Calculated properties

* SbAuNAs (No. 160), external pressure of 3 GPa: DFT (r2SCAN) atomic volume 20 Å3/atom
* LiBeAs (No. 129), biaxially strained by +2.25% in the (110) plane: DFT (PBE) atomic volume 15 Å3/atom; vs expt.: unstrained LiBeAs (P4/nmm): volume = 14.57 Å³/atom (diffraction)